Computed values

1. tetragonal Cs2PoBrCl5 in #107: GGA-PBEsol harmonic average of the effective mass of holes over crystal directions 2.186 m_e, Hill shear modulus 5.88 GPa, E_Hill 14.86 GPa, highest Gamma-point phonon wavenumber of the calculated cell 272.5 cm^-1, ΔH_mix relative to Cs2PoBr6 (Fm-3m) and Cs2PoCl6 (Fm-3m) 2.225 meV/atom, polycrystalline Poisson's ratio ν (Hill average) 0.264
2. orthorhombic lanthanum copper germanide La3CuGe3 in #44, (001)-plane biaxial strain: -2%: GGA-PBEsol density of states within about 0.2 eV of the Fermi energy 0.778 states/eV per atom, E(ε) − E(0) 8.365 meV/atom, mean in-plane stress σ∥ (positive = tensile) -2.914 GPa
3. Ga4Al2PSb5 in P3m1: TPSSh calculated bandgap 0.48 eV
4. orthorhombic lead aluminum niobium oxide Pb2AlNbO6 in #25: DFT-LDA harmonic average of the effective mass of holes over crystal directions 0.490 m_e
5. hexagonal Zr5Zn intermetallic in #189: r2SCAN meta-GGA density of states within about 0.2 eV of the Fermi energy 0.857 states/eV per atom, Hill shear modulus 44.63 GPa, E_Hill 115.4 GPa, elastic stiffness coefficient c11 148.7 GPa, elastic stiffness coefficient c12 54.17 GPa, elastic stiffness coefficient c13 66.70 GPa
6. tetragonal strontium niobium oxide Sr2NbO4 in #139, under 5 GPa: MACE-MPA-0 (machine-learned potential) volume 14.4 A^3/atom
7. CaLa2Ru in P4/mmm: PET-OMat-S (machine-learned potential) bulk modulus B 32 GPa
8. monoclinic indium copper gallium oxide In2CuGa3O6 in #12, (001)-plane biaxial strain: -3%: GGA-PBEsol lowest optical-branch frequency at the BZ center (negative for an imaginary mode) 50.72 cm^-1
9. hexagonal zirconium titanium nitride ZrTi2N3 in #187: r²SCAN+SOC formation energy from the elements -1.79 eV atom⁻¹
10. rhombohedral zinc tin chloride ZnSnCl6 in #148: r2SCAN meta-GGA volume 23.2 A^3/atom
11. rhombohedral Te2Se in #160, -3% equibiaxial strain in (0001), other strain components zero: r²SCAN+D3(BJ) E(ε) − E(0) 16.96 meV/atom, mean in-plane stress σ∥ (positive = tensile) -3.089 GPa
12. orthorhombic Ti2Al intermetallic in #63: r2SCAN meta-GGA volume 16.5 A^3/atom
13. InAlPSb in P2221: PET-OMAD-S (machine-learned potential) (remark: without LO-TO splitting) maximum zone-center phonon frequency (no LO-TO splitting) 372 cm^-1
14. Ca2SSe in P4/mmm, -1.5% biaxial strain in the (001) plane: PET-OMat-S+D3(BJ) (machine-learned potential) volume 23.3 A^3/atom
15. rhombohedral lutetium nitride Lu5N4 in #166, keeping the Sc5N4 lattice: rVV10 (remark: without LO-TO splitting) maximum zone-center phonon frequency (no LO-TO splitting) 626 cm^-1
16. tetragonal francium rhodium fluoride Fr2RhF5 in #123, (001)-plane biaxial strain: -1%: GGA-PBEsol (remark: without LO-TO splitting) maximum zone-center phonon frequency (no LO-TO splitting) 503 cm^-1
17. tetragonal magnesium zinc oxide MgZn2O3 in #119, (110)-plane biaxial strain: -2.25%: PET-MAD-S 1.6 (machine-learned potential) volume 11.6 A^3/atom
18. tetragonal Bi2O2Se in #139, strained +3% in shear between [001] and [110]: r2SCAN meta-GGA (remark: without LO-TO splitting) maximum zone-center phonon frequency (no LO-TO splitting) 435 cm^-1
19. orthorhombic Cu2SiS3 in #36, (001)-plane biaxial strain: -3%: r2SCAN meta-GGA volume 16.7 A^3/atom
20. TiTe2Se in P21/m: HSE06+D3(BJ) calculated bandgap 0.00 eV
21. tetragonal vanadium sulfide V2S in #129: r²SCAN+D3(BJ) density of states within about 0.4 eV of the Fermi energy 0.664 states/eV per atom
22. MnNi3Ga2 in P-3m1, +1.5% biaxial strain in the (0001) plane, other dimensions held: AM05 density of states within about 0.2 eV of the Fermi energy 0.612 states/eV per atom, near-EF spin polarization -24.43 %, maximum local spin moment 3.407 μB
23. monoclinic silver scandium fluoride Ag5ScF8 in #12: PET-MAD-S 1.6 (machine-learned potential) (remark: without LO-TO splitting) maximum zone-center phonon frequency (no LO-TO splitting) 482 cm^-1
24. LaAg2Al2 in I4/mmm, -1.5% biaxial strain in the (110) plane: GGA-PBEsol (remark: without LO-TO splitting) maximum zone-center phonon frequency (no LO-TO splitting) 357 cm^-1
25. rhombohedral lanthanum sulfide La2S3 in #167: HSE06 hybrid DFT calculated bandgap 3.62 eV [experiment: La2S3 (phase not stated): band gap = 2.7 eV]
26. L12 TiRh3, ε_[111] = -1.5%, uniaxial: LDA (VWN) calculated bandgap 0.00 eV [experiment: unstrained TiRh3 (Pm-3m): band gap = 0 eV (a metal, no gap)]
27. HfPdGe in F-43m: GGA-PBEsol formation energy from the elements -0.77 eV atom⁻¹
28. MgZn2Se3 in I-4m2, -2% biaxial strain in the (001) plane: PET-OMat-S (machine-learned potential) lattice thermal conductivity (κxx + κyy + κzz)/3 at room temperature 11.84 W/mK, phonon thermal conductivity perpendicular to the c-axis at room temperature 13.18 W/mK, isotropic average of the lattice thermal conductivity tensor at room temperature in the absence of isotopic disorder 12.38 W/mK [experiment: unstrained MgZn2Se3 (alloy, P63mc): thermal conductivity = 2.287 W/(m K) (295 K, photopyroelectric calorimetry)]
29. hexagonal BaIr intermetallic in #194: GGA-PBEsol (remark: doubtful) phonon-limited basal-plane resistivity at room temperature 72.08 μΩ-cm, c-axis resistivity due to electron-phonon scattering at room temperature 3.375 μΩ-cm, λe-ph 0.418, electron MFP at room temperature 15.69 nm
30. orthorhombic Cu2MgGeS2Te2 in #42, keeping the Cu2CdGeS2Te2 lattice: HISS calculated bandgap 1.47 eV
31. β-GaTe, ε_[1-100] = +2.4%, uniaxial: HSE06+D3 volume 31.5 A^3/atom [experiment: unstrained GaTe (C2/m): volume = 29.94 Å³/atom (diffraction)]
32. ilmenite-type ZnSnO3 in R-3, +1.5% biaxial strain in the (0001) plane: r2SCAN meta-GGA static dielectric constant ε0 14.8